Simulation summary

| formula | space group | system | experiment | functional | remark | result |
|---|---|---|---|---|---|---|
| Ru₃NiSi₄ (ruthenium nickel silicide) | Pm | - | - | LDA | - | density of states within about 0.2 eV of the Fermi energy 0.427 states/eV per atom |
| CuGaBSe₄ | I4̄ | - | - | PBE | - | density of states within about 0.2 eV of the Fermi energy 0.446 states/eV per atom |
| RuSi₂ (ruthenium silicide) | Fm3̄m | - | - | r2SCAN | - | density of states within about 0.2 eV of the Fermi energy 0.692 states/eV per atom; average Fermi velocity 6.017 10⁵ m/s |
| B27 FeB | - | spins alternating (010) planes | FeB (Pnma): ordered moment 1.1 μB (for Fe, 4 K, magnetisation) | PW91 | - | density of states within about 0.2 eV of the Fermi energy 0.844 states/eV per atom; largest on-site spin moment 1.062 μ_B |
| RuNiGe₂ (ruthenium nickel germanide) | P4/mmm | +3% biaxial strain in the (001) plane, other dimensions held | - | PBE | - | density of states within about 0.2 eV of the Fermi energy 0.674 states/eV per atom; E(ε) − E(0) 24.85 meV/atom; average in-plane stress (σ_xx + σ_yy)/2 (tensile > 0) 9.190 GPa |
| Pt-Cu-Al compound PtCuAl | P3m1 | - | - | PBE | - | density of states within about 0.2 eV of the Fermi energy 0.444 states/eV per atom; average Fermi velocity 6.919 10⁵ m/s; ħω_p (directional average) 6.808 eV; intraband plasma frequency ω_p (E ∥ ab) 6.463 eV; free-carrier plasma energy in the c direction 7.449 eV; product of resistivity and electron mean free path, averaged over directions 8.473 10⁻¹⁶ Ω m² |
| B2 AgMg | - | - | - | WC | - | density of states within about 0.2 eV of the Fermi energy 0.286 states/eV per atom; average Fermi velocity 12.88 10⁵ m/s |
| In4As3N | P-43m | - | - | PBEsol | doubtful | density of states within about 0.2 eV of the Fermi energy 0.096 states/eV per atom |
| HfMoN₂ (hafnium molybdenum nitride) | P6̄m2 | +0.5% biaxial strain in the (11-20) plane | - | r2SCAN+rVV10 | - | density of states within about 0.2 eV of the Fermi energy 0.559 states/eV per atom |
| TaSiC2 | P63mc | - | - | PBE | - | density of states within about 0.2 eV of the Fermi energy 0.349 states/eV per atom |
| Ir-Rh-Co compound IrRhCo₂ | R3̄m | +0.75% shear strain between [0001] and [1-100] | - | vdW-DF2 | - | density of states within about 0.2 eV of the Fermi energy 1.583 states/eV per atom; average Fermi velocity 3.102 10⁵ m/s; spin polarization near the Fermi level -32.82 %; largest on-site spin moment 1.878 μ_B; E(ε) − E(0) 0.158 meV/atom; tangential stress 0.502 GPa |
| NbSi₄C₅ | I4̄m2 | - | - | revTPSS | - | density of states within about 0.2 eV of the Fermi energy 0.258 states/eV per atom |
| alpha-Ti | - | - | - | r2SCAN | - | density of states within about 0.2 eV of the Fermi energy 0.901 states/eV per atom; average Fermi velocity 3.166 10⁵ m/s |
| Ta | Im-3m | - | shear modulus 68.8 GPa (polycrystal, ultrasonic interferometry with X-ray diffraction to 12 GPa), Young's modulus 186 GPa (bulk), C11 266.32 GPa (bcc), C12 160.9 GPa (single crystal, 298 K, ultrasonic pulse superposition) | r2SCAN+D3(BJ) | - | density of states within about 0.2 eV of the Fermi energy 1.233 states/eV per atom; average Fermi velocity 6.292 10⁵ m/s; Voigt–Reuss–Hill shear modulus 73.40 GPa; VRH-averaged elastic modulus E 197.0 GPa; single-crystal elastic constant C11 289.7 GPa; single-crystal elastic constant C12 166.8 GPa |
| InAu₃O₂ (indium gold oxide) | R3̄m | - | - | PBEsol | - | density of states within about 0.2 eV of the Fermi energy 0.019 states/eV per atom |
| ordered Hf₀.₂Zr₀.₈N | R3̄m | - | - | r2SCAN | - | density of states within about 0.2 eV of the Fermi energy 0.343 states/eV per atom |
| delta-NbN | - | - | - | PBEsol | - | density of states within about 0.2 eV of the Fermi energy 0.463 states/eV per atom; average Fermi velocity 8.410 10⁵ m/s |
| Pt₅CoSi₂Ge | Pm | - | - | PBEsol | - | density of states within about 0.2 eV of the Fermi energy 0.532 states/eV per atom; spin polarization near the Fermi level -32.77 %; largest on-site spin moment 0.466 μ_B |
| NaAu₂Ag₂P₄ (sodium gold silver phosphide) | P3̄m1 | on the lattice of NaAu2Cu2P4 | - | PBEsol | doubtful | density of states within about 0.2 eV of the Fermi energy 0.432 states/eV per atom |
| L12 TiRh₃ | - | - | - | WC | - | density of states within about 0.2 eV of the Fermi energy 0.868 states/eV per atom; average Fermi velocity 4.213 10⁵ m/s |
| Ca2PdO2Cl2 | I4/mmm | on the lattice of Ca2CuO2Cl2 | - | PBE | doubtful | density of states within about 0.2 eV of the Fermi energy 0.240 states/eV per atom |
| HfAuTeSe | R3m | at 8 GPa | - | PBE | - | density of states within about 0.2 eV of the Fermi energy 0.555 states/eV per atom; average Fermi velocity 5.026 10⁵ m/s |
| PNiSe₃ | C2/m | at 4.5 GPa | - | r2SCAN+rVV10 | - | density of states within about 0.2 eV of the Fermi energy 0.634 states/eV per atom |
| Li-Au-Ag-Cd compound Li₂AuAgCd₄ | R3m | - | - | PBEsol | - | density of states within about 0.2 eV of the Fermi energy 0.278 states/eV per atom |
| rock-salt ZrN | Fm-3m | -1.2% biaxial strain in the (001) plane | - | PBEsol+SOC | - | density of states within about 0.2 eV of the Fermi energy 0.328 states/eV per atom; average Fermi velocity 10.15 10⁵ m/s |
| ordered NiGe₀.₅Si₀.₅ | P2₁ | -1.2% biaxial strain in the (001) plane | - | LDA | - | density of states within about 0.2 eV of the Fermi energy 0.369 states/eV per atom |
| TaN | P-62m | +1.6% uniaxial strain along [0001], other dimensions held | - | PBEsol | - | density of states within about 0.2 eV of the Fermi energy 0.100 states/eV per atom; E(ε) − E(0) 5.784 meV/atom; axial stress under uniaxial loading (tensile positive) 10.65 GPa |
| TbAs (terbium arsenide) | Fm3̄m | - | ordered moment 7.7 μB (powder, for Tb, neutron diffraction) | r2SCAN | - | density of states within about 0.2 eV of the Fermi energy 0.058 states/eV per atom; spin polarization near the Fermi level 66.02 %; largest on-site spin moment 5.828 μ_B |
| Mn₃GaN (manganese gallium nitride) | Pm3̄m | - | ordered moment 2.34 μB (cubic, for Mn, 4.2 K) | r2SCAN | - | density of states within about 0.2 eV of the Fermi energy 0.686 states/eV per atom; spin polarization near the Fermi level -35.89 %; largest on-site spin moment 2.866 μ_B |
| Ta₃TiC₄ (tantalum titanium carbide) | Pmmm | +3% uniaxial strain along [010], other dimensions held | - | LDA | doubtful: the k-mesh, or the interpolation on it, may be too coarse | density of states within about 0.2 eV of the Fermi energy 0.325 states/eV per atom |
| WMoN | R3m | at 6 GPa | - | PBE | - | density of states within about 0.2 eV of the Fermi energy 0.541 states/eV per atom; average Fermi velocity 4.070 10⁵ m/s |
| PbSi4C3Ge2 | R3m | at 8 GPa | - | rev-vdW-DF2 | - | density of states within about 0.2 eV of the Fermi energy 0.199 states/eV per atom |